{"compound": "Ta₆W", "space_group": "C2/m", "system": "(010) biaxial strain, ε = +1.5%", "method": "SevenNet-l3i5 (machine-learned potential)", "cell volume per atom [A^3/atom]": 18.2}
{"compound": "In₂Al₅P₆As", "space_group": "R3m", "method": "PET-MAD-S 1.6+D3(BJ) (machine-learned potential)", "cell volume per atom [A^3/atom]": 22.0}
{"compound": "Li₂CdSiS₂Te₂", "space_group": "C2", "method": "WC", "cell volume per atom [A^3/atom]": 24.6}
{"compound": "Ti₄GaC₂Se", "space_group": "P6̄m2", "method": "MACE-MPA-0 (machine-learned potential)", "cell volume per atom [A^3/atom]": 13.6}
{"compound": "LuAlH₆", "space_group": "R3̄m", "system": "pressure: 6 GPa", "method": "optPBE-vdW", "cell volume per atom [A^3/atom]": 7.6}
{"compound": "Mn₃FePd₄", "space_group": "P2/m", "system": "(001) biaxial strain, ε = -0.5%", "method": "DFT (PBEsol)", "cell volume per atom [A^3/atom]": 14.0}
{"compound": "WMnFeGa", "space_group": "P4222", "system": "at 15 GPa", "method": "r2SCAN meta-GGA", "cell volume per atom [A^3/atom]": 11.9}
{"compound": "Mo₂AlN", "space_group": "P6₃/mmc", "method": "SevenNet-0 (machine-learned potential)", "remark": "doubtful: it relaxed to a cell whose proportions differ from the given one's by over 8%", "cell volume per atom [A^3/atom]": 12.8}
{"compound": "Sr₂Pt₄AgSb₃", "space_group": "P4̄m2", "method": "N12", "cell volume per atom [A^3/atom]": 22.2}
{"compound": "ordered Mg₁.₅Zn₀.₅VO₄", "space_group": "R3̄m", "system": "uniaxially strained by +1.2% along [0001]", "method": "MACE-MPA-0 (machine-learned potential)", "cell volume per atom [A^3/atom]": 11.0}
{"compound": "PbB₂ZrO₆", "space_group": "R3̄", "system": "pressure: 8 GPa", "method": "PET-OMAD-S (machine-learned potential)", "cell volume per atom [A^3/atom]": 11.4}
{"compound": "BaCuSbTe3", "space_group": "P21/m", "method": "HSE06 hybrid DFT", "cell volume per atom [A^3/atom]": 32.8}
{"compound": "Ru₃NiAl₆", "space_group": "Amm2", "method": "PET-OMat-S (machine-learned potential)", "cell volume per atom [A^3/atom]": 13.6}
{"compound": "W2Sn3S6Se4", "space_group": "P3m1", "method": "r²SCAN+rVV10", "cell volume per atom [A^3/atom]": 22.2}
{"compound": "ScRhGe", "space_group": "P6̄2m", "method": "SevenNet-l3i5 (machine-learned potential)", "cell volume per atom [A^3/atom]": 16.7}
{"compound": "Mn2Rh3Ge", "space_group": "P-3m1", "system": "at 6 GPa", "method": "rVV10", "cell volume per atom [A^3/atom]": 13.9}
{"compound": "Mg₂SnSe₄", "space_group": "Fd3̄m", "method": "DFT (PBEsol)", "cell volume per atom [A^3/atom]": 24.6}
{"compound": "ordered Si₀.₅Ge₀.₅", "space_group": "P3m1", "method": "BEEF-vdW", "cell volume per atom [A^3/atom]": 22.0}
{"compound": "InGa₄AlSb₆", "space_group": "Pmm2", "method": "PET-MAD-S 1.6 (machine-learned potential)", "cell volume per atom [A^3/atom]": 30.0}
{"compound": "LuAlO₃", "space_group": "R3m", "method": "r2SCAN meta-GGA", "cell volume per atom [A^3/atom]": 10.0}
{"compound": "CTe₂", "space_group": "P4₂/mnm", "system": "pressure: 2 GPa", "method": "DFT-LDA", "cell volume per atom [A^3/atom]": 26.8}
{"compound": "Ba₂FeF₆", "space_group": "I4/mmm", "system": "without spin polarization", "method": "r2SCAN meta-GGA", "cell volume per atom [A^3/atom]": 14.5}
{"compound": "HfGa₁₂", "space_group": "Fm3̄m", "method": "r2SCAN meta-GGA", "remark": "doubtful: two programs disagree under PBEsol", "cell volume per atom [A^3/atom]": 22.1}
{"compound": "ordered Sr₀.₅Ca₀.₅F₂", "space_group": "Cmcm", "method": "r2SCAN meta-GGA", "cell volume per atom [A^3/atom]": 17.8}
{"compound": "BeAs₂", "space_group": "C2/c", "system": "(001) biaxial strain, ε = +1.6%", "method": "MACE-MPA-0 (machine-learned potential)", "cell volume per atom [A^3/atom]": 19.7}
{"compound": "Ta₂Co₃Cu", "space_group": "R3̄m", "method": "HSE06 hybrid DFT", "cell volume per atom [A^3/atom]": 12.6}
{"compound": "CuCoCl₃I", "space_group": "P1", "method": "SevenNet-l3i5 (machine-learned potential)", "cell volume per atom [A^3/atom]": 30.4}
{"compound": "LiAlSiGeO₆", "space_group": "P2", "system": "(010) biaxial strain, ε = +0.5%", "method": "PET-OMat-S (machine-learned potential)", "cell volume per atom [A^3/atom]": 14.3}
{"compound": "6H-ZnS", "system": "(101̄0) biaxial strain, ε = -1%", "method": "DFT (PBEsol)", "cell volume per atom [A^3/atom]": 19.0, "lab value": "unstrained ZnS (10-layer polytype, P63mc): volume 19.76 Å³/atom (diffraction)"}
{"compound": "Pb₄SbAsBr₂", "space_group": "I4̄m2", "system": "(001) biaxial strain, ε = +4.5%", "method": "PET-OMAD-S (machine-learned potential)", "cell volume per atom [A^3/atom]": 33.7}
{"compound": "Hf₃Pb", "space_group": "Pm3̄m", "method": "BLYP", "cell volume per atom [A^3/atom]": 23.4}
{"compound": "HgSnAs", "space_group": "C2", "method": "r2SCAN meta-GGA", "cell volume per atom [A^3/atom]": 27.6}